DFT results

Within GGA-PBEsol, rutile WO2 (P42/mnm) (at 4.5 GPa) is found to have a density of states within about 0.2 eV of the Fermi level of 0.281 states/eV per atom.
Ti4O5 (I4/m) (+2% uniaxial strain along [001]) was studied in GFN1-xTB (tight binding), where its density of states within about 0.2 eV of the Fermi level equals 2.201 states/eV per atom, its energy relative to the unstrained cell equals 0.982 meV/atom and its uniaxial stress, positive in tension equals 1.469 GPa.
scandium thiophosphate (ScPS4) (P-1) (biaxial ε_∥ = -1.5%, (001) plane) was studied in rMS-RPBEl, where its mean electron effective mass equals 1.03 electron masses.
Within HSE12s, a sheet of WMoO6 is found to have a computed smallest direct gap of 4.030 eV and a hole mass (harmonic mean over directions) of 1.068 m_e.
Within SevenNet-l3i5 (machine-learned potential), Al3As2Se (P-3m1) is found to have an elastic constant C44 of 39.97 GPa, a Poisson's ratio (Hill average) of 0.308, a longitudinal speed of sound in a polycrystal of 5.276 km/s, a transverse speed of sound in a polycrystal of 2.781 km/s and an elastic Debye temperature of 348.1 K.
LiVSe2 (R3m) (+1.5% biaxial strain in the (0001) plane) was studied in r²SCAN, where its volume equals 17 Å³ per atom.
Within r2SCANh, Pb2CdBeSe4 (P3m1) is found to have a computed smallest direct gap of 1.724 eV.
ScPd2Ga (Cmcm) was studied in GGA-PBEsol, where its formation energy equals -0.9 eV per atom.
Lu3Ta2N5O2 (I4/mmm) was studied in EV93, where its mean electron effective mass equals 0.16 electron masses.
In2Cu2Hf2Se5S (Pm) (+1.5% uniaxial strain along [100]) was studied in HSE, where its computed band gap equals 1.0 eV.
Within r²SCAN, Li3N (P6/mmm) (+2% biaxial strain in the (0001) plane, other dimensions held) is found to have a static dielectric constant of 10. In the lab, unstrained Li3N (P6/mmm) shows a static permittivity of 10.5 (in the basal plane, infrared reflectivity).
Within TASK, Pb3ZnSTe3 (R3m) is found to have a mean electron effective mass of 1.30 electron masses.
Within GW (G0W0 from PBE), MoH3F3 (R3m) (at 4 GPa) is found to have a computed band gap of 4.6 eV.
Within HSE, LiZrCoSi (P4/nmm) is found to have a net magnetic moment of 0.3 μB per atom.
Within r²SCAN, GaAl3N2As2 (Cm) is found to have a volume of 16 Å³ per atom.
manganese(III) sulfide (Mn2S3) (R-3c) (pressurized to 3 GPa) was studied in HSE, where its largest spin moment on one atom equals 3.386 μB.
VMn3Se6 (R-3) (biaxial ε_∥ = +0.8%, (0001) plane) was studied in r²SCAN, where its volume equals 21 Å³ per atom.
WNiAl (Cmmm) was studied in SG4, where its volume equals 13 Å³ per atom.
Within rMS-RPBEl, LuNiZn4 (F-43m) (constrained to the LuRuZn4 lattice) is found to have a computed band gap of 0.0 eV.
Within GGA-PBEsol, Na3CrH6 (C2/m) (biaxial ε_∥ = -0.5%, (001) plane) is found to have a largest spin moment on one atom of 2.641 μB, a median energy of the optical transitions of 6.010 eV, an energy relative to the unstrained cell of 0.223 meV/atom and a mean in-plane stress, positive in tension of -0.327 GPa.
CaCu5-type LaNi5 (P6/mmm) (+1.12% shear strain between [0001] and [11-20]) was studied in GGA-PBEsol, where its density of states within about 0.2 eV of the Fermi level equals 1.065 states/eV per atom, its spin polarisation near the Fermi level equals -21.32 %, its largest spin moment on one atom equals 0.306 μB, its energy relative to the unstrained cell equals 0.378 meV/atom and its shear stress equals 0.790 GPa.
Within GGA-PBEsol, Zr2Ta2NbNi (C2/m) is found to have a volume of 18 Å³ per atom.
Within LDA, TiCo2CuAlGa (Pmm2) (ordered, space group Pmm2, 50% unlike pairs) is found to have a density of states within about 0.4 eV of the Fermi level of 0.587 states/eV per atom.
RhSnTe (P21/c) (+3% biaxial strain in the (010) plane, other dimensions held) was studied in r2SCANh, where its computed smallest direct gap equals 0.824 eV.